First-principles data

According to r2SCAN+D3(BJ), AuCl3 (P21/c) (+3% biaxial strain in the (001) plane) has a unit-cell edge length a of 6.666 angstrom, a cell length b of 11.27 angstrom, a cell parameter along the c axis of 6.219 angstrom, a density ρ of 4.732 g/cc, an avg. NN distance rNN of 2.283 angstrom and a shortest Au–X distance (X in the first shell) of 2.257 angstrom. As measured, AuCl3 (P21/c) has a = 6.57, b = 11.04, c = 6.44 Å (X-ray cell quoted from Acta Cryst. 11, on the paper's own axes). As measured, unstrained AuCl3 (P21/c) has a density of 4.67 g/cm³.

At the HSE level, AgLaPt2Al2 (#164) shows an atomic volume of 19.4 Å3/atom.

At the HSE level, Y2O (#164) (on the lattice of Sc2O) shows a computed E_gap of 0.00 eV.

According to PET-OMat-S (machine-learned potential), RbNaCuP (#11) has an enthalpy of formation of -0.32 eV atom⁻¹.

At the PET-OMat-S (machine-learned potential) level, CrNi2Rh (#123) shows a C44 of 150.5 GPa, a Poisson's ratio (Hill) of 0.268, an isotropic aggregate VP of 5.951 km s⁻¹, a speed of sound (shear waves, polycrystal) of 3.351 km s⁻¹ and a Debye temperature (elastic) of 485.1 K.

At the LAK level, BaSr3Ti4O12 (#38) (remark: doubtful: it includes the strain energy of another functional's geometry) shows an enthalpy of formation of -3.50 eV atom⁻¹.

At the N12 level, Nb3Ru4Zn (#166) shows an enthalpy of formation of -0.31 eV atom⁻¹.

According to HSE, SrCd2Br6 (#12) has a computed minimum direct band gap of 3.932 eV.

According to r²SCAN, pyrochlore Lu2V2O7 (Fd-3m) (at 4 GPa) has an atomic volume of 10.9 Å3/atom.

At the SevenNet-0+D3(BJ) (machine-learned potential) level, C2H10N2O5 (#18) (+1.6% biaxial strain in the (100) plane) shows an atomic volume of 8.2 Å3/atom. Experimentally, unstrained C2H10N2O5 (P21212) has a volume of 8.27 Å³/atom (diffraction).

According to GGA-PBEsol, LaAlGa2O6 (#148) has a density ρ of 5.386 g/cc, an avg. NN distance rNN of 1.970 angstrom, a unit-cell edge length a of 5.034 angstrom, a cell parameter along the c axis of 16.92 angstrom and an average nearest-neighbor distance at the 3-coordinate Ga site of 1.918 angstrom.

At the GGA-PBEsol level, USbSe (#129) shows a density of electronic states g(E) within roughly 0.2 eV on either side of the Fermi level of 2.083 states/eV per atom, a spin polarization near the Fermi level of 83.36 %, a G_VRH of 39.79 GPa, a VRH-averaged elastic modulus E of 102.7 GPa, a C11 of 129.8 GPa and a C12 of 109.4 GPa.

According to GGA-PBEsol, Na2CdSnSSe3 (#8) has an average nearest-neighbor distance at the 4-coordinate Cd site of 2.629 angstrom.

According to GGA-PBEsol, TmIn3 (#221) has a density of electronic states g(E) within roughly 0.2 eV on either side of the Fermi level of 2.997 states/eV per atom, a ⟨vF⟩ of 1.176 10⁵ m/s, a spin polarization near the Fermi level of -87.28 % and a highest spin magnetic moment among all atomic sites of 1.248 μB.

At the r2SCAN+rVV10 level, Ca2CoI6 (P-31m) (at 1 GPa) shows an atomic volume of 35.7 Å3/atom.

At the r²SCAN level, Sr3Au2Zn2As4 (#164) shows a density of electronic states g(E) within roughly 0.4 eV on either side of the Fermi level of 0.065 states/eV per atom.

At the r²SCAN level, FrCrTe2 (#166) (on the lattice of FrCrSe2) shows a net magnetic moment μ of 0.75 μB/atom.

At the LDA level, Ga4AlP5 (#160) (+1.6% biaxial strain in the (0001) plane) shows a computed E_gap of 1.24 eV.

According to r²SCAN, magnesium hexafluorogermanate (#163) (on the lattice of MgTiF6) has a computed minimum direct band gap of 6.696 eV.

According to r²SCAN, Cr3AlN2 (#194) (on the lattice of Ti3AlN2) has a net magnetic moment μ of 1.34 μB/atom.

According to r²SCAN, ScAgCu2F8 (#82) (+3.6% biaxial strain in the (001) plane) has a net magnetic moment μ of 0.17 μB/atom.

According to HSE, CrPSiO (#26) (spins 90° spiral) has a computed E_gap of 0.00 eV.

At the r²SCAN level, Cu2CaGeTe4 (#82) shows an enthalpy of formation of -0.42 eV atom⁻¹.

At the r²SCAN level, cubic perovskite SrNbO3 (+1.6% biaxial strain in the (111) plane) shows a computed E_gap of 0.00 eV.